We ran DFT-PBE on Hf2ZrTiSi4 (Pm) (-0.8% biaxial strain in the (010) plane) and found that its electronic density of states near the Fermi level (within about 0.2 eV) is 0.253 states/eV per atom, its strain energy is 1.885 meV per atom and its average in-plane stress (tensile positive) is -2.282 GPa. When a 2D form of InGaSe2 (+1.6% in-plane uniaxial strain perpendicular to the shortest lattice vector, other dimensions fixed) is calculated with DFT-PBE, the strain energy is 1.305 meV per atom and the uniaxial stress (tension positive) is 0.892 N/m. When In4TeSeS2 (P3m1, trigonal) is calculated with PBE+D3(BJ), the formation enthalpy is -0.5 eV atom⁻¹. We ran DFT-r2SCAN on a 2D form of HfSnS2Se2 (with the lattice vectors of HfTiS2Se2) and found that its electronic density of states near the Fermi level (within about 0.2 eV) is 0.136 states/eV per atom. We ran DFT-r2SCAN on MoTaS4 (P-6m2, hexagonal) (with the lattice vectors of MoReS4) and found that its electronic density of states near the Fermi level (within about 0.2 eV) is 0.370 states/eV per atom. We ran DFT-r2SCAN on zinc-blende GaAs (F-43m, cubic) and found that its calculated electronic band gap is 0.9 eV. As measured, it has a band gap of 1.42 eV (300 K, bulk). We ran DFT (LDA) on FePTe3 (R-3, rhombohedral) and found that its calculated electronic band gap is 0.0 eV. When LuTaO4 (P-4m2) is calculated with DFT-PBEsol, the wavenumber of the lowest-lying optical phonon at the Brillouin zone centre (negative if imaginary) is -144.8 cm^-1, the average high-frequency dielectric constant is 5.832, the n∞ (orientational average) is 2.415 and the ne − no is -0.279. Measurements on LuTaO4 (M'-type fergusonite, P2/a, P2/c) find an electronic permittivity of 4.18 (ceramic, 300 K, infrared reflectivity fit).